DFT results

antiperovskite Ba3SnO by CAM-B3LYP => atomic volume 33.4 Å³/atom [measured: volume 32.34 Å³/atom (diffraction)]
SnSi9 [Imm2] by r2SCAN meta-GGA => atomic volume 21.4 Å³/atom
AgPbSeF [P4/nmm] by MS2 => calculated direct band gap 1.695 eV
BaSrMgMoO6 [F-43m] by MS0 => me* 1.13 mₑ
Zr2S3Se [Pm] by r2SCAN+rVV10 (remark: without LO-TO splitting) => highest-frequency Γ mode without LO–TO splitting 323 1/cm
RbYSTe [R3m], on the lattice of CsYSTe by HSE06 hybrid DFT => calculated direct band gap 2.458 eV
LiSe3S5 [P1] by r2SCAN+D3(BJ) => incompressibility 23 GPa
AgAuSn2 [P4/mmm], constrained to the AgInSn2 lattice by WC (remark: doubtful) => average Fermi velocity 8.055 10⁵ m/s
NiPtPd8Bi2 [C2/m], under an applied pressure of 1.5 GPa by HSE06 hybrid DFT => electronic density of states near the Fermi level (within about 0.4 eV) 0.503 states/eV per atom
InAl2 [I4/mmm] by r2SCAN meta-GGA => atomic volume 19.3 Å³/atom
CuZn2AlS4 [I-4] by DFT (PBEsol) => formation energy per atom -0.83 eV atom⁻¹
In3AlN2SbP [Cm] by DFT (PBEsol) => lowest optical-branch frequency at the BZ center (negative for an imaginary mode) 48.23 1/cm